Formula  Symmetry  Case  Method  Remark  Result  measured
AgSb2Te4  R-3m  -  optB88-vdW  -  energy of formation -0.08 eV/atom  -
Ra₂YOsO₆  Fm3̄m  N replacing O (NO), 1 in 18  BEEF-vdW  not the ground state; doubtful: it includes the strain energy of another functional's geometry  substitution energy 4.40 eV  -
Mo₂SSeTe₂  -  neutral Te monovacancy (VTe) (site 2 of 2) in a sheet, 36-atom cell, from the pure elements  DFT (PBEsol)  -  defect formation energy 2.19 eV  -
Pd₇PtGe₄Si₄  Cm  far pair  HSE06 hybrid DFT  -  density of states within about 0.4 eV of the Fermi level 0.213 states/eV per atom  -
Nb₃In  Pm3̄n  Ta replacing In (TaIn), 1 in 8  PET-MAD-S 1.6 (machine-learned potential)  -  substitution energy 0.09 eV  -
MgZnGaAl₂  I4mm  Li replacing Mg (LiMg), 1 in 5  mBEEF  doubtful: it includes the strain energy of another functional's geometry  substitution energy -0.25 eV  -
HfSnO₄  -  (001)-oriented slab, about 10 Å thick (on the ordered crystal's own axes), with Se for the outermost O  HSE06 hybrid DFT  -  calculated smallest direct gap 0.920 eV  -
La2YAlO6  R-3  Ca substituting for Y, 1 in 4  BLYP  -  calculated widest gap near the Fermi level 4.364 eV; calculated gap between filled and empty levels 0.000 eV  -
Zn₃SbI₃  Pm  neutral interstitial Zn (Znᵢ), 28-atom cell  DFT (PBEsol)  -  largest shift of a host atom 1.249 Å  -
Pt₅AlSn  P4/mmm  neutral Pt monovacancy (VPt) (11-fold site), 28-atom cell  SG4  -  density of states within about 0.4 eV of the Fermi level 0.513 states/eV per atom  -
HfPt₅Pb₂  I4/mmm  -  DFT (PBEsol)  -  transverse speed of sound in a polycrystal 1.427 km/s; elastic Debye temperature 183.7 K  -
Ta₃W₅  Im3̄m  -  PET-MAD-S 1.6 (machine-learned potential)  -  energy of formation -0.08 eV/atom  -
4H-Ge  -  Li on a lattice site (LiGe) (site 2 of 2), 12.5% Li  r2SCAN meta-GGA  -  lattice constant a 3.892 Å; lattice constant c 14.46 Å; mean distance from the doped site to its 4 nearest neighbours 2.763 Å; change in volume per atom 3.977 %  -
SrHN(110) slab  I4mm  13.2 Å film  HLE17  -  ionization energy 3.20 eV  -
Sb₃AsSe₆  P2₁/m  2D sheet, 2 layers  rVV10  -  electron affinity 4.63 eV  -
Zr₄NiGa  I422  -  r²SCAN+rVV10  -  volume 19.1 Å³/atom  -
Mo₄STe₇  P1  neutral Mo monovacancy (VMo) (site 4 of 4), 24-atom cell, from the pure elements  optB88-vdW  doubtful: it includes the strain energy of another functional's geometry  defect formation energy 2.53 eV  -
hcp Sn  P63/mmc  (11-20) surface, 6.7 Å film  vdW-DF2  doubtful  density of states within about 0.2 eV of the Fermi level 0.391 states/eV per atom  -
β-MgAgSb  P4/nmm  -  r²SCAN+D3(BJ)  -  calculated band gap 0.00 eV  MgAgSb (I-4c2): band gap = 0.16 eV (estimate from experiment)
BaYIn₂  P4/mmm  neutral antisite Y on the In sublattice (YIn), 32-atom cell, from the pure elements  r²SCAN+SOC  doubtful: it includes the strain energy of another functional's geometry  defect formation energy 1.57 eV  -
Ga₆As₅Sb  Pmm2  neutral interstitial Ga (Gaᵢ), 24-atom cell, from the pure elements  HSE06 hybrid DFT  doubtful: it includes the strain energy of another functional's geometry  defect formation energy 3.06 eV  -
YInI₆  C2  2D sheet, 1 layer  DFT-LDA  -  calculated smallest direct gap 1.687 eV  -
ZrV₂O₇  Pa3̄  Lu replacing Zr (Lu_Zr), 1 in 4  r²SCAN+rVV10  -  substitution energy 2.69 eV  -
GaSF  P3m1  -  rVV10  -  volume 19.7 Å³/atom  -